HSE06+D3(BJ) gives monoclinic Bi2GaInS2 in Cm (+3.38% shear strain between [001] and [010]) (remark: without LO-TO splitting) a highest phonon wavenumber at q = 0 (without LO–TO splitting) of 297 cm-1.
PET-OMAD-S (machine-learned potential) gives rhombohedral TlLuS2 in R-3m a polycrystalline shear modulus in the Voigt-Reuss-Hill approximation of 18.29 GPa, a Hill-averaged Young's modulus of 48.91 GPa, an elastic stiffness c11 of 67.18 GPa, an elastic stiffness c12 of 36.47 GPa, an elastic stiffness c13 of 40.06 GPa and an elastic stiffness c33 of 87.53 GPa.
hybrid DFT (HSE06) gives hexagonal V3Mg2O8 in P63mc (on the lattice of Mg2Mo3O8) a total magnetic moment per atom of 0.2 μB per atom.
PET-MAD-S 1.6 (machine-learned potential) gives orthorhombic GaAl4Sb4As in Imm2 a lowest zone-center optical phonon frequency (negative if imaginary) of 50.40 cm-1.
rVV10 predicts that Hf2TiS3Se3 in P3m1 has a formation energy per atom of -1.4 eV per atom.
DFT (PBEsol) gives CsCuCdTe2 in Cmme an average volume per atom of 34 Å3/atom.
rMS-RPBEl predicts that tetragonal Al2CTe in I-42d has an effective mass of electrons of 0.29 m0.
optB88-vdW gives Cu8Ge in I4/mmm a DOS near E_F (about ±0.4 eV) of 0.288 states/eV per atom.
DFT (r2SCAN) gives tetragonal Cu4Y4O4SSe3 in P4mm (remark: without LO-TO splitting) a highest phonon wavenumber at q = 0 (without LO–TO splitting) of 605 cm-1.
DFT (PBEsol) gives tetragonal Zn3Be2S4Se in I-4m2 a lowest zone-center optical phonon frequency (negative if imaginary) of 71.99 cm-1, a one-third of the trace of the high-frequency dielectric tensor of 5.967, a direction-averaged n(0) of 2.443 and an extraordinary minus ordinary refractive index of 0.017.
PET-OMAD-S (machine-learned potential) gives tetragonal Pd2PtAg in P4/mmm (remark: without LO-TO splitting) a highest phonon wavenumber at q = 0 (without LO–TO splitting) of 217 cm-1.
DFT (PBEsol) gives SrHfO3 in R-3 (+1% biaxial strain in the (0001) plane) an E_strained − E_unstrained of 2.668 meV/atom and a mean in-plane stress σ_∥ (positive = tensile) of 2.917 GPa.
hybrid DFT (HSE06) predicts that rhombohedral Zn3Mg2SSe4 in R3m (-0.8% biaxial strain in the (10-10) plane) has a lowest zone-center optical phonon frequency (negative if imaginary) of 36.78 cm-1.
r²SCAN+D3(BJ) predicts that trigonal PtTiTe4 in P-3m1 has a volumetric mass density of 7.868 g/cm3, an average nearest-neighbour interatomic distance of 2.731 Å, an a of 3.931 Å, a c of 11.88 Å and a mean Te-site bond distance (CN = 3) of 2.731 Å.
PET-MAD-S 1.6 (machine-learned potential) gives Hg3Te2Cl2 in I213 a formation energy per atom of -0.5 eV per atom.
DFT (r2SCAN) predicts that cubic SnAlY6C2 in Fm-3m (remark: without LO-TO splitting) has a highest phonon wavenumber at q = 0 (without LO–TO splitting) of 495 cm-1.
Stillinger-Weber (force field) gives trigonal Cd4Zn2SeTe5 in P3m1 (+3% biaxial strain in the (0001) plane, other dimensions held) an E_strained − E_unstrained of 19.63 meV/atom and a mean in-plane stress σ_∥ (positive = tensile) of 3.213 GPa.
DFT (r2SCAN) predicts that rhombohedral LuNaPoTe in R3m (1 + 1 superlattice) has a volumetric mass density of 6.972 g/cm3, an average nearest-neighbour interatomic distance of 3.112 Å, an a of 4.399 Å, a c of 22.79 Å, a mean bond length at the Po site for 6-fold coordination of 3.206 Å and a mean bond length at the Te site for 6-fold coordination of 3.142 Å.
rVV10 gives orthorhombic CoSiSO2 in Pmc21 (at 4 GPa) (remark: without LO-TO splitting) a highest phonon wavenumber at q = 0 (without LO–TO splitting) of 873 cm-1.
r²SCAN+SOC predicts that rhombohedral Cd3MgS2Se2 in R3m has an average volume per atom of 21 Å3/atom.
DFT (r2SCAN) predicts that tetragonal lithium peroxide in P42/mnm (at 12 GPa) has a calculated band gap of 4.0 eV. Measurements on LiO (P63/mmc) at ambient pressure find an optical gap of 3.0 eV (powder, 295 K, UV/Vis diffuse reflectance).
optB88-vdW gives VPt in P4/mmm (+2% uniaxial strain along [001]) a lowest zone-center optical phonon frequency (negative if imaginary) of 153.6 cm-1.
DFT (r2SCAN) predicts that cubic CaHe2SnF6 in Fm-3m has a volumetric mass density of 3.109 g/cm3, an average nearest-neighbour interatomic distance of 2.200 Å, an a of 8.434 Å and a mean Sn-site bond distance (CN = 6) of 1.969 Å.
DFT (PBEsol) gives TaNbN2 in Cmc21 an a of 5.731 Å, a lattice parameter b of 5.859 Å, a c of 5.074 Å, a volumetric mass density of 11.77 g/cm3 and an average nearest-neighbour interatomic distance of 2.213 Å.